SrAg$_{2}$Zn (#160) / DFT (r2SCAN) / volume: 24.4 Å³/atom
SrCaMgPSb (#36) / hybrid DFT (HSE06) / formation energy: -1.12 eV/atom
K$_{2}$CdGeS$_{4}$ (#82) / DD-RSH-CAM / theoretical smallest direct gap: 4.252 eV
PdSO$_{4}$ (palladium sulfate) (#15) / DSH / theoretical smallest direct gap: 5.469 eV
Ru$_{7}$Pt (#187) / PET-OMAD-S (machine-learned potential) / bulk modulus: 313 GPa
KSrBi (#216) / vdW-DF2 (remark: doubtful) / hole mass (harmonic mean over directions): 1.059 m_e
NbMoTe$_{4}$ (#187) / rMS-RPBEl (remark: doubtful: it includes the strain energy of another functional's geometry) / formation energy: -0.36 eV/atom
Ti$_{2}$Se$_{3}$Te (#187) / MS2 / theoretical band gap: 0.00 eV
rhombohedral antimony telluride, -0.8% uniaxial strain along [1-100] / MACE-MPA-0+D3(BJ) (machine-learned potential) / volume: 31.5 Å³/atom [expt.: unstrained Sb2Te3 (R-3m): volume 31.97 Å³/atom (302 K, diffraction)]
Ti$_{2}$VMoC$_{4}$ (#10) / DFT-PBEsol / density of states within about 0.2 eV of the Fermi level: 0.390 states/eV per atom / shear modulus (Hill average): 218.8 GPa / Young's modulus (Hill average): 530.5 GPa / Poisson's ratio (Hill average): 0.212 / longitudinal speed of sound in a polycrystal: 9.778 km/s / transverse speed of sound in a polycrystal: 5.908 km/s
GeSiC (P3m1), -3% uniaxial strain along [0001] / r2SCAN+SOC (remark: doubtful) / energy relative to the unstrained cell: 10.75 meV/atom
rutile tin dioxide (#136) / DFT (r2SCAN) / lowest optical phonon at the zone centre (negative if imaginary): 119.1 cm⁻¹ / mean lattice thermal conductivity at 300 K: 44.68 W/(m K) / lattice thermal conductivity across the c axis at 300 K: 37.71 W/(m K) / lattice thermal conductivity along the c axis at 300 K: 58.61 W/(m K) / mean lattice thermal conductivity at 300 K with a single isotope of each element: 47.26 W/(m K) [expt.: thermal conductivity 30.3 W/(m K) (ceramic, 311 K, 98% SnO2, bulk density 6.62 g/cm3), thermal conductivity 55 W/(m K) (rutile, in the basal plane), thermal conductivity 51.4 W/(m K) (tetragonal, single crystal, along c, 298 K, laser flash)]
ZrSnS$_{2}$Se$_{2}$ (#8) / rVV10 / lowest optical phonon at the zone centre (negative if imaginary): 22.41 cm⁻¹
SrRuFeGe2 (F222) / DFT (LDA) / density of states within about 0.4 eV of the Fermi level: 0.809 states/eV per atom / spin polarisation near the Fermi level: -47.62 % / largest spin moment on one atom: 1.819 μB
ZnAs (Pbca), at 12 GPa / HLE17 (remark: doubtful) / theoretical smallest direct gap: 1.419 eV
YVOSe$_{2}$ (#12), at 10 GPa / hybrid DFT (HSE06) / magnetic moment: 0.40 μB/atom